Simulation summary

Task: estimate the HSE06 hybrid DFT result for tetragonal Ga₂CaGeN₄ in I4̄2m, #121.
Answer: E_f -0.5 eV/atom

Q: What does r2SCAN meta-GGA give for Cu2Mn3TiS8 in R-3m?
A: The V/N is 18 Å^3/atom.

Task: estimate the r²SCAN+rVV10 result for rhombohedral GdH₂Cl in R3̄m, #166.
Answer: theoretical density 5.45 g/cm3, signed distance to the hull of all other phases (positive above) -21 meV per atom and crystal binding energy relative to isolated atoms 3.98 eV/atom

Task: estimate the PBEsol+DMFT at 600 K with U = 10 eV and no U on the anions result for distorted infinite-layer FeCaO₂ (u: 10.0, double counting: following, bands: pbesol, kelvin: 600, wavelength: 633).
Answer: paramagnetic gap from the DMFT optics calculation 1.4 eV, reflectivity at 633 nm (DMFT) 15 %, optical absorption coefficient α at λ = 633 nm (DMFT) 1.8 per μm, DMFT absorption onset (α = 5 μm⁻¹) in the insulating state 2.4 eV and fraction of incident solar energy absorbed by the 200 nm insulating layer in DMFT 30 %

Q: What does r2SCAN meta-GGA give for the orthorhombic scandium monosilicide (010) surface in Pnma, #62?
A: The E_surf is 1.4 J m-2.

Q: What does r2SCAN meta-GGA give for MgTi2O5 in C2/c?
A: The K0 is 177 GPa.
Experiment gives MgTi2O5 (alloy, Cmcm) a bulk modulus of 158 GPa (high-pressure single-crystal X-ray diffraction).

Q: What does HSE06 hybrid DFT give for cubic ordered Mg₀.₇₅Cd₀.₂₅S in P4̄3m, #215?
A: The V/N is 23 Å^3/atom.

Q: What does r²SCAN+rVV10 give for the cubic antiperovskite Ca₃PN (100) surface (remark: may be polar)?
A: The E_surf is 1.2 J m-2.

Q: What does r2SCAN meta-GGA give for orthorhombic GaPd₆Mg in Cmmm, #65?
A: The K0 is 155 GPa.

Q: What does r2SCAN meta-GGA give for rhombohedral Al₉CaSr₄ in R3̄m, #166?
A: The theoretical density is 3.02 g/cm3, the signed distance to the hull of all other phases (positive above) is 28 meV per atom, the crystal binding energy relative to isolated atoms is 3.25 eV/atom and the Fermi-level density of states is 0.43 per eV per atom.

Q: What does r2SCAN meta-GGA give for tetragonal Zn₂HgMgS₄ in I4̄, #82?
A: The r2SCAN electronic dielectric constant is 5.54.

Task: estimate the HSE06 hybrid DFT result for orthorhombic AgTmSe₂ in P2₁2₁2₁, #19 (remark: 4f levels left out).
Answer: calculated min. direct gap 2.05 eV

Task: estimate the r²SCAN+rVV10 result for tetragonal Ga₄GeSb₂Te in I4̄2m, #121.
Answer: theoretical density 5.49 g/cm3, signed distance to the hull of all other phases (positive above) 5 meV per atom and crystal binding energy relative to isolated atoms 3.25 eV/atom

Task: estimate the r2SCAN meta-GGA result for trigonal Mo₄W₂Nb₃ in P3̄m1, #164.
Answer: E_f -0.1 eV/atom

Q: What does r²SCAN+rVV10 give for monoclinic DySb₃S₆ in P2₁/m, #11 (remark: 4f moments left out)?
A: The magnetic moment is 0.0 μB/atom.

Q: What does optB86b-vdW give for rhombohedral Cs₂ZrB₂O₆ in R3̄m, #166?
A: The V/N is 15 Å^3/atom.

Task: estimate the r²SCAN+U result for monoclinic CoCu₂SiO₅ in C2/c, #15.
Answer: calculated min. direct gap 0.61 eV

Task: estimate the r2SCAN meta-GGA result for tetragonal AlRe in P4/nmm, #129.
Answer: E_f -0.4 eV/atom

Q: What does r2SCAN meta-GGA give for the cubic VCs₂Cl₆ (211) surface in Fm3̄m, #225?
A: The E_surf is 0.2 J m-2.

Task: estimate the r²SCAN, with independent particles result for tetragonal CoPrSb₂ in P4/nmm, #129 (gap: HSE06).
Answer: thickness for OD 3 at 193 nm 48 nm, n_film(193 nm) 1.53 and k_film(193 nm) 2.28

Task: estimate the r2SCAN meta-GGA result for the tetragonal Cu₃Li₂ (110) surface in I4/mmm, #139.
Answer: vacuum work function 3.5 eV

Task: estimate the r2SCAN meta-GGA result for YGa3 in Pm-3m.
Answer: E_f -0.5 eV/atom

Task: estimate the HSE06 hybrid DFT result for monoclinic In₂GeS₄ in C2/m, #12.
Answer: smallest HSE06 direct gap between the first and second conduction bands near the band edge (up to 5 eV) 0.97 eV and average effective mass of the heavier carrier (HSE06) 0.427 m_e

Task: estimate the rev-vdW-DF2 result for CaGa2P2 in P63/mmc.
Answer: V/N 21 Å^3/atom

Q: What does r2SCAN meta-GGA give for the trigonal Nb₄Ca₅O₁₅ (101̄6) surface in P3̄c1, #165?
A: The E_surf is 1.1 J m-2.

Q: What does AMSET without the carriers' screening of phonons (r²SCAN's bands fitted to HSE06's, with spin-orbit coupling) give for tetragonal In₂TeSe₄ in I4/m, #87?
A: The AMSET-calculated electron mobility μe at 300 K is 131 cm² V⁻¹ s⁻¹, the peak n-type thermoelectric power factor S²σ at 300 K from AMSET is 8.8 μW/(cm K²), the S (AMSET, ne = 10¹⁹ cm⁻³, T = 300 K) is -218 uV/K, the maximum figure of merit zT under electron doping at 300 K using an assumed lattice thermal conductivity is 0.22, the AMSET electron mobility along the second-best axis at 300 K is 135 cm² V⁻¹ s⁻¹ and the electron POP scattering rate at 300 K (undoped crystal) is 56.4 per ps.

Q: What does r2SCAN meta-GGA give for trigonal SnVTiC in P3̄m1, #164?
A: The magnetic moment is 0.0 μB/atom.

Q: What does HSE06+D3 give for BiSb2Te3 in P-3m1?
A: The E_f is -0.2 eV/atom.

Task: estimate the r²SCAN+rVV10 result for rhombohedral Sn₄CaTe₅ in R3̄m, #166.
Answer: theoretical density 5.98 g/cm3, signed distance to the hull of all other phases (positive above) 27 meV per atom and crystal binding energy relative to isolated atoms 3.45 eV/atom

Task: estimate the a model fitted to full electron-phonon transport (PBEsol, on bands fitted to HSE06's, with spin-orbit coupling) result for I-Cu2WS4 in I-42m.
Answer: n-type PF_max (averaged over directions, model fitted to full electron-phonon matrix elements) 12 μW/(cm K²)

Q: What does r2SCAN meta-GGA give for the tetragonal Al₂GaMn (110) surface in I4/mmm, #139?
A: The vacuum work function is 4.1 eV.

Q: What does HSE06 with independent particles give for monoclinic Tl₈S₃Cl₂ in C2/m, #12 (wavelength: 1550)?
A: The HSE06 absorption coefficient at 1550 nm is 0 per μm and the electronic dielectric constant ε∞ (HSE06, IPA) is 7.93.